Simulation summary

Task: estimate the DFT (r2SCAN) result for HP3-SiS2.
Answer: average volume per atom 22.3 Å³ per atom
As measured, it has a volume of 21.34 Å³/atom (diffraction).

Q: What does DFT (r2SCAN) give for TcRu3 (P63/mmc)?
A: The average volume per atom is 13.6 Å³ per atom.

Task: estimate the DFT (r2SCAN) result for Fe6Zn (R-3m).
Answer: average volume per atom 12.3 Å³ per atom

Q: What does DFT (r2SCAN) give for La5Ni2 (C2/c)?
A: The average volume per atom is 29.1 Å³ per atom.

Task: estimate the r2SCAN+U result for MnFe4W3O16 (C2).
Answer: average volume per atom 10.9 Å³ per atom

Q: What does DFT (r2SCAN) give for Sc3Zr2Co4Pd6Al5 (I-4m2)?
A: The average volume per atom is 15.4 Å³ per atom.

Task: estimate the r2SCAN+rVV10 result for V2O5 (Cmcm).
Answer: average volume per atom 11.5 Å³ per atom
As measured, V2O5 (Pmmn) has a volume of 12.91 Å³/atom (diffraction).

Task: estimate the DFT (r2SCAN) result for KGaO2 (I-42d).
Answer: average volume per atom 15.1 Å³ per atom
In the lab, KGaO2 (Pbca) shows a volume of 15.07 Å³/atom (diffraction).

Q: What does DFT (r2SCAN) give for Ti2CrSn4 (P-1) (non-spin-polarized)?
A: The average volume per atom is 20.5 Å³ per atom.

Task: estimate the DFT (r2SCAN) result for Tl2ZrO3 (P21/m) (no spin).
Answer: average volume per atom 18.1 Å³ per atom

Q: What does DFT (r2SCAN) give for TiNb2O3 (P4/mmm)?
A: The average volume per atom is 12.1 Å³ per atom.

Task: estimate the r2SCAN+U result for Mn2Fe2OsF15 (R-3c).
Answer: average volume per atom 13.4 Å³ per atom